DFT results

When monoclinic rubidium tantalate is calculated with r²SCAN, the area-weighted mean surface energy from the Wulff construction is 0.49 J m-2, the Wulff area fraction of the main facet family is 50 %, the flatness of the minimum-surface-energy crystal shape is 1.386, the elongation of the Wulff shape is 1.04, the equilibrium morphology sphericity is 0.83 and the formation energy of a 5 nm nanoparticle is -2.781 eV atom⁻¹.
When Al on Si's site in SiO2 [Cm] is calculated with the study of a defect (r2SCAN, along one configuration coordinate), the FWHM of the defect emission band at room temperature is 0.90 eV and the Huang-Rhys factor of the defect is 16.7.
We ran a hydrogen-like model (on r2SCAN's band mass) on an Al interstitial defect in SnGe2Si [I-42d] (remark: a hydrogen-like estimate) and found that its donor energy level below the bottom of the conduction band is 0.01 eV and its depth of the deepest CTL from the closest band edge is 0.01 eV.
We ran r2SCAN+U on GaVO4 (gallium vanadate) [Cmcm] and found that its bulk modulus is 112 GPa.
When RuTaB [Pmma] is calculated with r2SCAN+rVV10, the bulk modulus is 313 GPa.
When Ti2Mg2O5Cl2 [I4/mmm] is calculated with r2SCAN+rVV10, the volume is 14.5 Å3/atom.
When the (110) surface of B2 YRh [Pm-3m] is calculated with r²SCAN, the surface energy γ is 1.41 J m-2.
When Ba24Ge7TaO40 [I-4m2] is calculated with r²SCAN, the volume is 17.5 Å3/atom.
We ran r²SCAN on cubic Laves phase lanthanum dialuminide [Fd-3m] and found that its ΔH_f is -0.54 eV atom⁻¹. In the lab, LaAl2 (Fd-3m) shows a formation enthalpy of -151 kJ/mol (cubic, 298 K).
When SnSb2Te3 [P3m1] is calculated with HSE06, the calculated E_g is 0.08 eV.
When the Mo3RbS3 (11-20) surface [P63/m] is calculated with r²SCAN, the surface energy γ is 0.27 J m-2.
We ran r²SCAN on ScCu4In [F-43m] and found that its D_calc is 7.97 g/cm^3, its signed distance to the hull of all other phases (positive above) is -62 meV/atom, its atomisation energy per atom is 3.97 eV atom⁻¹ and its N(E_F) is 0.07 per eV per atom.
We ran r²SCAN on the copper aluminate spinel (311) surface (remark: may be polar) and found that its surface energy γ is 1.61 J m-2.
When AgY4Te [P21/m] is calculated with r2SCAN+rVV10, the ΔH_f is -0.61 eV atom⁻¹.
We ran DD-RSH-CAM with spin-orbit coupling on Ca3GeO [Pnma] and found that its calculated E_g is 0.56 eV. In the lab, Ca3GeO (Imma) shows an optical gap of 0.8 eV (from a Tauc plot for a direct gap, at room temperature, by diffuse reflectance, on a pressed powder).
When MnIn17Al18P36 [Pm] is calculated with r2SCANh (remark: the magnetic order is undecided), the site magnetic moment (max.) is 4.03 μ_B and the magnetization is 0.03 T.